ordered Sn0.25Si0.75 in P-4m2, tetragonal | RPBE | V/N 24.4 Å^3/atom
ThO2 in Fm-3m | r2SCAN meta-GGA | total (electronic + ionic) dielectric constant 20.6; vs expt.: static permittivity 18.9 (low-frequency dielectric measurement)